Simulation summary

[HSE06 hybrid DFT] CaB2TiO6 [R-3c], on the lattice of CaB2HfO6: min. optical phonon freq. at Γ (imag. as negative) = 47.88 cm⁻¹
[r²SCAN+rVV10] SnGeBi2Te5 [R3m]: min. optical phonon freq. at Γ (imag. as negative) = 24.34 cm⁻¹
[GGA-PBEsol] WZrC2 [P-6], on the lattice of WTiC2: DOS near E_F (about ±0.4 eV) = 0.510 states/eV per atom
[HSE06 hybrid DFT] Mg2ZrN2 [P-3m1], -2% uniaxial strain along [0001]: average volume per atom = 13 A^3/atom
[r2SCAN meta-GGA] Sc2Ba2Si2O [I4/mmm] (remark: without LO-TO splitting): maximum zone-center phonon frequency (no LO-TO splitting) = 348 cm⁻¹
[HSE06 hybrid DFT] Pt5Ge [P-1]: average volume per atom = 15 A^3/atom
[r²SCAN+rVV10] AlNbO4 [Pnc2], +0.8% uniaxial strain along [100]: calculated band gap = 3.6 eV
[r2SCAN meta-GGA] ZrHfCO [P4/mmm]: DOS near E_F (about ±0.2 eV) = 0.345 states/eV per atom, mean carrier speed at the Fermi energy = 7.805 10⁵ m/s, polycrystalline shear modulus in the Voigt-Reuss-Hill approximation = 135.4 GPa, Young's modulus (Voigt–Reuss–Hill average) = 342.1 GPa, stiffness matrix element C11 = 387.4 GPa, stiffness matrix element C12 = 221.3 GPa
[r2SCAN meta-GGA] chalcopyrite AlAgS2, (110) plane strained biaxially by -1.2%: a-axis length = 5.723 Å, c = 10.22 Å, D_calc = 3.951 g/cm³, mean distance to the closest neighbouring atom = 2.322 Å, min. Ag–1NN distance = 2.549 Å, first-shell Ag bond distance (max.) = 2.559 Å [lab value: unstrained AlAgS2 (I-42d): a = 5.695, c = 10.26 Å; unstrained AlAgS2 (chalcopyrite, I-42d): density = 3.94 g/cm³]
[DFT-LDA] MgCa2NAs [P4/mmm]: polycrystalline shear modulus in the Voigt-Reuss-Hill approximation = 63.85 GPa, Young's modulus (Voigt–Reuss–Hill average) = 150.9 GPa, stiffness matrix element C11 = 173.0 GPa, stiffness matrix element C12 = 19.08 GPa, stiffness matrix element C13 = 37.56 GPa, stiffness matrix element C33 = 177.3 GPa
[PET-OMat-S (machine-learned potential)] rock-salt SnSe [Fm-3m], -4.5% axial strain in the [111] direction (remark: without LO-TO splitting): maximum zone-center phonon frequency (no LO-TO splitting) = 39 cm⁻¹
[GGA-PBEsol] Ba2Sc2O5 [P4/mmm]: polycrystalline shear modulus in the Voigt-Reuss-Hill approximation = 47.33 GPa, Young's modulus (Voigt–Reuss–Hill average) = 125.1 GPa, stiffness matrix element C11 = 175.8 GPa, stiffness matrix element C12 = 142.9 GPa, stiffness matrix element C13 = 68.22 GPa
[EV93] Cd3S2Se [Cmc21]: calculated band gap = 1.7 eV
[SevenNet-l3i5 (machine-learned potential)] Ag2Pd3Ni5 [C2]: average volume per atom = 14 A^3/atom
[PET-OMat-S (machine-learned potential)] Cu4InMg [F-43m]: average volume per atom = 15 A^3/atom
[HSE06 hybrid DFT] NiAs-type MgSe, (0001) plane strained biaxially by -1.5%: average volume per atom = 20 A^3/atom
[OFR2] Ni2P [Fm-3m]: calculated band gap = 0.0 eV [lab value: Ni2P (P-62m): band gap = 0 eV (metallic, no gap)]
[r2SCAN meta-GGA] Ge7S2Se2Te3 [R-3m] (remark: doubtful: the gap is so narrow that the bands may be inverted): hole conductivity effective mass (directional harmonic mean) = 0.022 m_e
[PBEsol+U] wurtzite ZnS [P63mc], under +2.25% shear between [0001] and [1-100]: total (electronic + ionic) dielectric constant = 8 [lab value: unstrained ZnS (F-43m): static permittivity = 8.32 (experimental value quoted from earlier work)]
[HISS] IrCdF6 [R-3]: min. optical phonon freq. at Γ (imag. as negative) = -113.8 cm⁻¹
[r2SCAN meta-GGA] ordered YTe0.5S0.5 [R3m] (remark: doubtful: the average over energy may be far from the value at the Fermi level itself, and can even change the other way): DOS near E_F (about ±0.2 eV) = 0.175 states/eV per atom
[PBEsol+DMFT] Ti2Pt2S3Se5 [Pm]: largest lasting magnetic moment of any d shell in the paramagnetic regime = 0.075 μ_B, max. instantaneous d moment = 1.456 μ_B, quasiparticle mass renormalization = 1.079
[HSE06 hybrid DFT] NbFePb2O6 [P4/mmm] (remark: doubtful): calculated band gap = 1.3 eV [lab value: PbFe0.5Nb0.5O3 (perovskite, Cm): band gap = 2.67 eV (ceramic)]
[DFT-LDA] ordered Ge0.25Si0.75 [I-42d], +1.5% axial strain in the [100] direction: energy relative to the unstrained structure = 1.678 meV/atom, σ_uniaxial (tensile > 0) = 1.808 GPa
[GGA-PBEsol] Hg2Pb2Se3Te [P3m1]: average volume per atom = 34 A^3/atom
[r2SCAN meta-GGA] Ta2ZnO6 [P42/mnm], +1.5% axial strain in the [001] direction: energy relative to the unstrained structure = 2.267 meV/atom, σ_uniaxial (tensile > 0) = 4.201 GPa
[DFT-LDA] B5P4Sb [Imm2]: average volume per atom = 12 A^3/atom
[r2SCAN meta-GGA] MoZrN2 [Pmmn]: DOS near E_F (about ±0.2 eV) = 0.517 states/eV per atom
[r2SCAN meta-GGA] AlGdO3 [R-3c]: min. optical phonon freq. at Γ (imag. as negative) = 38.64 cm⁻¹
[GGA-PBEsol] TaHf3P [Pm-3m]: incompressibility = 137 GPa
[PET-OMAD-S (machine-learned potential)] GaCuPtMg [F-43m]: average volume per atom = 14 A^3/atom
[GGA-PBEsol] ordered TaGe0.25Si1.75 [Pmm2], lattice fixed to that of W4GeSi7: electron-phonon coupling parameter = 0.255, electron MFP at 300 K = 15.18 nm